ZrTiTa4Mo6 (space group C2/m, #12) (under 5 GPa pressure) was studied in DFT (r2SCAN), where its density of states within about 0.4 eV of the Fermi level equals 0.969 states/eV per atom.

Within GFN1-xTB (tight binding), Mo3S5Te (space group P3m1, #156) (remark: doubtful: it relaxed to a cell whose proportions differ from the given one's by over 8%) is found to have a volume of 17.8 Å³ per atom.

Within SCAN0, Y2GeO5 (space group Cmc2_1, #36) (biaxial ε_∥ = +1%, (001) plane) is found to have a calculated smallest direct gap of 4.880 eV.

Within hybrid DFT (HSE06), YAuZn2Ga (space group I-4m2, #119) (remark: without LO-TO splitting) is found to have a highest zone-center phonon of 245 cm⁻¹.

Within DFT (PBEsol), Y6InBiO2 (space group Fm-3m) (-0.5% uniaxial strain along [110]) is found to have a volume of 21.2 Å³ per atom.

Cd2Al2Se5 (space group P-3m1, #164) (using the Mg2Al2Se5 cell parameters) was studied in HSE12s, where its calculated band gap equals 1.46 eV.

Within WC, Ga5P3As2 (space group Imm2) is found to have a hole mass (harmonic mean over directions) of 0.182 m_e.

MgCdZn2O4 (space group P-42m, #111) was studied in mBEEF, where its electron effective mass equals 0.24 electron masses.

BaGe2 (space group I4_1/amd, #141) (using the BaSi2 cell parameters) was studied in DFT (r2SCAN), where its mean distance to the nearest neighbour equals 2.697 Å and its mean distance from the Ge site to its 3 nearest neighbours equals 2.534 Å.

NiAlSb (space group F-43m, #216) was studied in RPA@r²SCAN, where its formation energy equals -0.35 eV per atom.

W2Mo2Ge3Si5 (space group P4mm, #99) was studied in DFT (r2SCAN), where its density of states within about 0.4 eV of the Fermi level equals 0.132 states/eV per atom.

chalcopyrite ZnSnAs2 (space group I-42d, #122) was studied in DFT (r2SCAN), where its volume equals 25.3 Å³ per atom. Measurements on ZnSnAs2 (I-42d) find a volume of 25.04 Å³/atom (diffraction).

Within r²SCAN+SOC, AlB2-type CrB2 (space group P6/mmm) (+0.75% biaxial strain in the (11-20) plane) is found to have a magnetic moment of 0.68 μB per atom.

Within HSE06+D3, AlSe (space group R-3m, #166) is found to have a calculated band gap of 2.03 eV.

RbInI2 (space group C2/c) was studied in DFT-LDA (remark: doubtful), where its electron effective mass equals 0.40 electron masses.

Within DFT (PBEsol), antiperovskite Co3MgC is found to have a lowest optical phonon at the zone centre (negative if imaginary) of 166.9 cm⁻¹.